Calculated properties

Task: estimate the r²SCAN+U result for Ti₂O₃ [C2/c] (remark: the magnetic order is undecided).
Answer: net magnetization 0.00 μ_B/atom

Q: What does r²SCAN+U give for Ca3Ni4V(SO4)8 [C2/m]?
A: The atomic volume is 11.9 Å³ per atom.

Q: What does r²SCAN+rVV10 give for Sn₂NaTe₃ [Pnma]?
A: The net magnetization is 0.00 μ_B/atom.

Q: What does DFT (r2SCAN) give for NbPuO₄ [C2/c]?
A: The frequency of the softest optical mode at the Brillouin-zone center is -96 1/cm.

Q: What does DFT (r2SCAN) give for a neutral vacancy on the oxygen sublattice (V(O)) in NaNb₂O₈As [P2₁/c] (under oxygen-rich conditions)?
A: The formation enthalpy is 2.42 eV.

Task: estimate the r²SCAN+rVV10 result for Mn2NbS6 [P-31m] (remark: the magnetic order is undecided).
Answer: maximum magnetic moment on an individual atom 2.67 μB, μ_0M 0.00 T, spin polarization ratio at the Fermi energy (absolute value) 0.00 % and magnetic energy difference ΔE = E_other − E_FM (lowest-energy other order) -2 meV per magnetic atom

Q: What does PBEsol ΔSCF, scaled to measurement give for Lu2MgS4 [Fd-3m]?
A: The estimated energy of the first Ce³⁺ 4f–5d absorption band is 2.49 eV.

Measurements on NiS2 (Pa-3) find a band gap of 0.27 eV (vaesite, 300 K, approximate value).
Task: estimate the hybrid DFT (HSE06) result for pyrite-type NiS₂ [Pa3̄].
Answer: calculated electronic band gap 2.25 eV

Q: What does r²SCAN+rVV10 give for the (041) surface plane of Bi₂Ag₂Ca [Cmcm]?
A: The E_surf is 0.68 J m-2.

Experimentally, Mn11Ge8 (Pnma) has a saturation moment per atom of 0.029 μB (Mn11Cr8 type, ferromagnetic state above 150 K).
Q: What does DFT (r2SCAN) give for Mn₁₁Ge₈ [Pnma]?
A: The net magnetization is 1.72 μ_B/atom.

Task: estimate the r²SCAN+rVV10 result for Cu5Ge [R32].
Answer: calculated electronic band gap 0.00 eV

Q: What does DFT (r2SCAN) give for HgNiY [Cmcm]?
A: The net magnetization is 0.00 μ_B/atom.